Simulation summary

Within DFT-LDA, the (11-20) surface of Ga5P2As2Sb in R3m (4.1 Å film) is found to have a calculated E<sub>g</sub> (direct) of 1.762 eV.

The (001) facet of galena (PbS) in Fm-3m (5.9 Å film) was studied in r²SCAN, where its ⟨d<sub>NN</sub>⟩ equals 2.657 Å, its slab thickness between the outermost nuclei equals 2.854 Å and its separation of the closest pair of atoms equals 2.657 Å.

A 2D slab of O4 Pb1 Sn3 in Amm2 (1 layer) was studied in DFT-LDA (remark: doubtful), where its electron affinity equals 2.83 eV.

Within PET-OMat-S (machine-learned potential), Al2AsSb in R3m is found to have an E<sub>form</sub> of -0.28 eV atom⁻¹.

Within GGA-PBEsol, As2 Mo1 Nb1 in P-3m1 is found to have an a-axis length of 6.655 Å and a lattice constant c of 6.850 Å.

wurtzite GaAs in P6<sub>3</sub>mc was studied in SevenNet-l3i5 (machine-learned potential), where its atomic volume equals 23.8 Å^3/atom. In experiments on GaAs (F-43m), the volume is 22.59 Å³/atom (diffraction).

Within PET-OMat-S (machine-learned potential), a lead-for-lithium substitution in ilmenite LiNbO<sub>3</sub> (1 in 8) is found to have a substitutional energy of 2.87 eV.

ZnGeCSe in R3m was studied in GGA-PBE, where its a-axis length equals 3.526 Å and its lattice constant c equals 18.88 Å.

Within GGA-PBEsol, the (010) surface of LiLa2TaO6 in P21/c (11.5 Å film) is found to have an E<sub>surf</sub> of 1.09 J m⁻².

Within GGA-PBE, the (110) facet of C3 Nb1 Ta1 Ti1 in I4mm (4.4 Å film) is found to have a workfunction of 3.43 eV.

The neutral nitrogen vacancy (site 2 of 4) in α-Si<sub>3</sub>N<sub>4</sub> in P31c (28-atom cell) was studied in r²SCAN, where its net spin magnetic moment per cell equals 1 μB and its maximum site-projected spin moment equals 0.113 μB.

Within r²SCAN, Cs2RbSn3I9 in P-3m1 is found to have an atomic volume of 48.1 Å^3/atom.

A neutral Si vacancy (next to 4 Ge) in SnSi2CGe2 in Imm2 (30-atom cell, from the pure elements) was studied in GGA-PBE, where its E<sub>f</sub> equals 0.09 eV.

An antimony-for-tin substitution in Mn2 O6 Sn1 Zr1 in R3 (1 in 4) was studied in GGA-PBEsol, where its a-axis length equals 5.358 Å, its lattice constant c equals 14.31 Å, its average distance from the dopant site to its 6 nearest neighbors equals 2.171 Å and its volumetric strain based on volume per atom equals 0.510 %.

The (111) facet of Cu3Au-type PdCu<sub>3</sub> (6.4 Å film) was studied in PET-OMat-S (machine-learned potential), where its E<sub>surf</sub> equals 1.40 J m⁻².

The (100) facet of In2 S2 Se1 in C2 (9.9 Å film) was studied in PET-OMat-S (machine-learned potential), where its E<sub>surf</sub> equals 0.21 J m⁻².